DFT results

- TaWMo6 (P4/mmm), neutral Ta-on-Mo antisite (site 3 of 3), 32-atom cell, from the pure elements: r2SCAN formation energy -0.2 eV
- hexagonal ZnLaAsN (P63mc): WC density of states within about 0.4 eV of the Fermi level 0.790 states/eV per atom
- beta-Cr2N (P-31m), tungsten atom occupying a chromium lattice site (W_Cr), substituted fraction x = 1/18: SCAN density of states within about 0.4 eV of the Fermi level 1.006 states/eV per atom
- Au (Fm-3m): EAM (force field) volume 17 Å³/atom; vs experiment: volume 16.88 Å³/atom (293 K, diffraction)
- monoclinic Cu4Zr3Si4 (C2/m): HSE06 density of states within about 0.4 eV of the Fermi level 0.330 states/eV per atom
- rhombohedral ordered PdSe1.25S0.75 (R3): MACE-MPA-0 (machine-learned potential) (remark: doubtful: the cell and its end members may not have kept one structure) energy of mixing from PdSe2 and PdS2 in the Pa-3 structure 19.75 meV/atom
- orthorhombic Ga2Ca2O5 (Ima2), cadmium atom occupying a calcium lattice site (Cd_Ca), substituted fraction x = 1/8: vdW-DF2 (remark: doubtful: it includes the strain energy of another functional's geometry) substitution energy 4.8 eV
- trigonal Cd6S2Se3Te (P31m), (10-10) facet, film thickness 6.4 Å: HSE06 calculated band gap 2.7 eV
- trigonal VMo2WTe8 (P3m1), neutral tellurium vacancy (Vac_Te) (site 6 of 8), 36-atom supercell, elemental reference states: rVV10 formation energy 0.8 eV
- chalcopyrite GaCuS2, zirconium atom occupying a copper lattice site (Zr_Cu), substituted fraction x = 1/8: PBEsol (remark: doubtful: the moment doesn't fit the electron count, so bands are partly filled on this k-mesh) net spin moment of the cell 1.609 μB, largest spin moment on one atom 0.448 μB
- L12 SnNi3 (Pm-3m): SCAN density of states within about 0.4 eV of the Fermi level 0.774 states/eV per atom
- Pd3Au5 (Cmmm): PBEsol volume 16 Å³/atom
- monoclinic CdPb4Te2Se3 (Cm): PBEsol mean electron effective mass 0.12 m_e
- tetragonal Rh2TaMg (P4/mmm), (1 1 0) facet, film thickness 4.3 Å: PBEsol density of states within about 0.2 eV of the Fermi level 0.800 states/eV per atom
- rhombohedral ZnO (R3m), nitrogen atom occupying an oxygen lattice site (N_O) (site 3 of 4), 25% N substitution: PBEsol (remark: doubtful) net spin moment of the cell 0.237 μB, largest spin moment on one atom 0.144 μB
- trigonal V3SrBa2O9 (P-3m1): r2SCAN net magnetic moment 0.2 μB/atom
- trigonal ZnCd5Te6 (P31m), (10-10) facet, film thickness 6.8 Å: HSE06 surface energy 0.2 J/m2
- monoclinic Y3LaTe4O4 (C2): SevenNet-0 (machine-learned potential) highest zone-centre vibration of the computed cell 461.0 cm⁻¹, energy of mixing from LaTeO and YTeO in the Cmce structure 11.44 meV/atom
- rhombohedral Mn3CrMg2S8 (R-3m), phosphorus atom occupying a sulfur lattice site (P_S) (next to 1 Mg and 3 Mn), substituted fraction x = 1/16: r2SCAN lattice constant a 7.242 Å, lattice constant c 17.82 Å, mean distance from the doped site to its 4 nearest neighbours 2.436 Å, change in volume per atom -0.280 %
- RuIr2Co2, (0001) film, about 10 Å thick (on the ordered crystal's own axes): PBEsol+DMFT largest lasting moment of a d shell in the paramagnet 0.575 μB, largest instantaneous moment of a d shell 1.574 μB, mass enhancement of the quasiparticles 1.598
- trigonal Al6Ga2N7P (P3m1), lead atom occupying an aluminum lattice site (Pb_Al) (site 6 of 6), substituted fraction x = 1/18: PBEsol substitution energy 4.9 eV
- monoclinic Zn6AuPt2 (C2/m), (0 0 1) facet, film thickness 15.7 Å: r2SCAN surface energy 1.1 J/m2
- orthorhombic Sn2Cs2Cl5I (Amm2), oxygen atom occupying a chlorine lattice site (O_Cl) (site 1 of 3), substituted fraction x = 1/20: r2SCAN lattice constant a 5.577 Å, lattice constant b 11.57 Å, lattice constant c 11.38 Å, mean distance from the doped site to its 2 nearest neighbours 2.043 Å, change in volume per atom -3.090 %
- MoSn5 (I4/mcm), neutral Mo-on-Sn antisite (9-fold site), 24-atom cell, Mo-rich: r2SCAN formation energy 2.1 eV
- chalcopyrite ZnSnAs2 (I-42d), Au substituting for Sn, 10% Au: r²SCAN+D3(BJ) (remark: doubtful: the moment doesn't fit the electron count, so bands are partly filled on this k-mesh) net spin moment of the cell 0.750 μB, largest spin moment on one atom 0.098 μB
- orthorhombic ordered GaP0.125As0.875 (Cmm2), neutral arsenic antisite on the gallium site (As_Ga) (site 4 of 4), 32-atom supercell, elemental reference states: HSE06 (remark: doubtful: it includes the strain energy of another functional's geometry) formation energy 2.6 eV
- cubic TiSnBa2O6 (Fm-3m), gallium atom occupying a titanium lattice site (Ga_Ti), substituted fraction x = 1/4: r2SCAN substitution energy 6.4 eV
- trigonal SnHf2S5Se (P3m1), bromine atom occupying a selenium lattice site (Br_Se), substituted fraction x = 1/4: rev-vdW-DF2 substitution energy -0.3 eV
- monoclinic Zn9Mg2Ca (C2/m), mercury atom occupying a zinc lattice site (Hg_Zn) (site 2 of 3), substituted fraction x = 1/27: PBEsol substitution energy 0.2 eV
- triclinic BTeS (P-1): r²SCAN+D3(BJ) mean electron effective mass 0.31 m_e
- orthorhombic AlW2Ge3 (Amm2): r2SCAN volume 15 Å³/atom
- cubic VMn2Si (F-43m): PBEsol (remark: doubtful) net magnetic moment 0.2 μB/atom